When a neutral Sb interstitial in Ga6PSb5 [P3m1] (36-atom cell) is calculated with HSE06, the calculated width of the largest electronic gap close to EF is 0.493 eV and the calculated occupied-unoccupied gap is 0.000 eV. We ran HSE06 on ScAl2N3 (scandium aluminum nitride) [P-6m2, #187] and found that its calculated width of the largest electronic gap close to EF is 3.690 eV and its calculated occupied-unoccupied gap is 3.690 eV. When Ta2O5 (tantalum oxide) [Cmmm, #65] is calculated with HSEsol, the calculated width of the largest electronic gap close to EF is 3.605 eV and the calculated occupied-unoccupied gap is 3.605 eV. When Ta2O5 (phase not stated) is measured, the band gap is 3.85 eV (crystalline). When BeHg3S4 (beryllium mercury sulfide) [Cm, #8] is calculated with HSE06, the calculated width of the largest electronic gap close to EF is 1.116 eV and the calculated occupied-unoccupied gap is 1.116 eV. We ran M06-SX on CoGeTe [Pbca] and found that its calculated width of the largest electronic gap close to EF is 1.177 eV and its calculated occupied-unoccupied gap is 1.177 eV. As measured, it has a band gap of 0.6 eV (orthorhombic, approximate). We ran HSE06 on Te substituting for P in AgIn3P2Se2 [P-4m2] (1 in 8) and found that its calculated width of the largest electronic gap close to EF is 0.654 eV and its calculated occupied-unoccupied gap is 0.000 eV. When the Zr_Hf defect (site 2 of 2) in Hf2Pt2S3Se5 [P3m1, #156] (on 1 of 8 sublattice sites) is calculated with vdW-DF-C09, the calculated width of the largest electronic gap close to EF is 0.201 eV and the calculated occupied-unoccupied gap is 0.201 eV. When the As_P defect (site 1 of 2) in In2Al2NP3 [Pmm2, #25] (on 1 of 12 sublattice sites) is calculated with PBE0, the calculated width of the largest electronic gap close to EF is 1.416 eV and the calculated occupied-unoccupied gap is 1.416 eV. When Ga6AlN7 (gallium aluminum nitride) [I-4m2, #119] is calculated with AK13, the calculated width of the largest electronic gap close to EF is 2.803 eV and the calculated occupied-unoccupied gap is 2.803 eV. When the Pt_Mo defect in La2MoO6 (lanthanum molybdenum oxide) [I4_1/acd, #142] (on 1 of 4 sublattice sites) is calculated with HSE06 (remark: doubtful), the calculated width of the largest electronic gap close to EF is 1.544 eV. When La2MoO6 (I41/acd) is measured, the optical gap is 3.65 eV (at an unstated temperature, by reflection spectroscopy, on a powder). We ran PBEsol on the V_Ag^{×} defect in Ag6TeO6 [R-3, #148] (cell size N_atoms = 26) (remark: doubtful) and found that its calculated width of the largest electronic gap close to EF is 0.283 eV. We ran PBEsol on a neutral Rb vacancy in RbMgBO3 [P213] (24-atom cell) and found that its calculated width of the largest electronic gap close to EF is 4.741 eV and its calculated occupied-unoccupied gap is 0.000 eV. We ran PBEsol on the S_i^{×} defect in PbCd5S6 (lead cadmium sulfide) [Pm, #6] (cell size N_atoms = 24) and found that its calculated width of the largest electronic gap close to EF is 0.829 eV and its calculated occupied-unoccupied gap is 0.829 eV. We ran HSE06 on the V_O^{×} defect (3-fold site) in Hg2WO4 (mercury tungsten oxide) [C2/c, #15] (cell size N_atoms = 28) and found that its calculated width of the largest electronic gap close to EF is 2.330 eV and its calculated occupied-unoccupied gap is 2.330 eV. When P substituting for S (site 1 of 2) in a sheet of Pt3TeS4Se (1 in 16) is calculated with PBEsol, the calculated width of the largest electronic gap close to EF is 0.855 eV and the calculated occupied-unoccupied gap is 0.000 eV. We ran r²SCAN50 on Sr2InNbO6 (strontium indium niobium oxide) [P2_1/c, #14] and found that its calculated width of the largest electronic gap close to EF is 8.687 eV and its calculated occupied-unoccupied gap is 8.687 eV. We ran HSE06 on the As_Ga^{×} defect (site 3 of 4) in Ga4AlAsSb4 [Imm2, #44] (cell size N_atoms = 50) and found that its calculated width of the largest electronic gap close to EF is 0.391 eV and its calculated occupied-unoccupied gap is 0.391 eV. We ran LDA on CsRb2IrO4 (cesium rubidium iridium oxide) [I-4m2, #119] and found that its calculated width of the largest electronic gap close to EF is 0.753 eV and its calculated occupied-unoccupied gap is 0.000 eV. We ran HLE17 on the Pb_Au defect in RbKAuP (rubidium potassium gold phosphide) [P2_1/m, #11] (on 1 of 8 sublattice sites) (remark: doubtful) and found that its calculated width of the largest electronic gap close to EF is 0.652 eV. We ran HSE06 on the Ti_Sc defect in a sheet of ScI3 (scandium iodide) (on 1 of 8 sublattice sites) and found that its calculated width of the largest electronic gap close to EF is 2.545 eV, its calculated occupied-unoccupied gap is 2.545 eV, its total spin moment ms of the cell is 1 Bohr magnetons and its highest spin moment of any atom is 0.971 Bohr magnetons. We ran HSE06 on Ni substituting for Ge in α-quartz GeO2 [P3121] (1 in 9) (remark: doubtful) and found that its calculated width of the largest electronic gap close to EF is 1.567 eV. Measurements on undoped GeO2 (hexagonal, quartz type, P3121) find a band gap of 6.6 eV. When a neutral I vacancy in CsCaI3 [R-3c] (30-atom cell) is calculated with PBEsol, the calculated width of the largest electronic gap close to EF is 2.626 eV and the calculated occupied-unoccupied gap is 0.321 eV. When a neutral I-on-Cl antisite in Rb2ThCl2I4 [C2/m] (36-atom cell) is calculated with DD-PBE0, the calculated width of the largest electronic gap close to EF is 5.346 eV and the calculated occupied-unoccupied gap is 5.346 eV. When TiSi7C8 [Cm, #8] is calculated with r²SCAN+D3(BJ)-ATM, the calculated width of the largest electronic gap close to EF is 1.906 eV and the calculated occupied-unoccupied gap is 1.906 eV.